Simulation summary

According to r²SCAN+D4, pilsenite (Bi4Te3) (R-3m) has a volume of 36.0 Å³/atom. In experiments on Bi4Te3 (R-3m), the volume is 34.22 Å³/atom (diffraction). At the DFT-r2SCAN level, MgAl3 (R-3m) shows a volume of 17.4 Å³/atom. According to DFT-r2SCAN, monoclinic Al2O3 (C2/m) has a volume of 9.9 Å³/atom. Experiment gives Al2O3 (R-3c) a volume of 8.50 Å³/atom (diffraction). According to vdW-DF-cx, rhombohedral In2Sn2Te3 (R-3m) has a volume of 30.8 Å³/atom. At the DFT-r2SCAN level, cubic K2NiF6 (Fm-3m) shows a volume of 14.4 Å³/atom. According to r²SCAN+rVV10, monoclinic Ag4Sn (P21/m) has a volume of 18.1 Å³/atom. At the r²SCAN+U level, tetragonal Cu3Pt2O5 (P42/m) shows a volume of 11.6 Å³/atom. At the DFT-r2SCAN level, trigonal NaCoMnGeO6 (P312) shows a volume of 11.7 Å³/atom. According to r²SCAN+U, Cu3MgO4 (P42/m) has a volume of 10.1 Å³/atom. At the DFT-r2SCAN level, Be2AlNbO6 (R-3) shows a volume of 8.9 Å³/atom. According to DFT-r2SCAN, monoclinic MoON (Pc) has a volume of 11.3 Å³/atom. According to DFT-HSE06, cubic MoRu2Zn (Fm-3m) has a volume of 13.8 Å³/atom.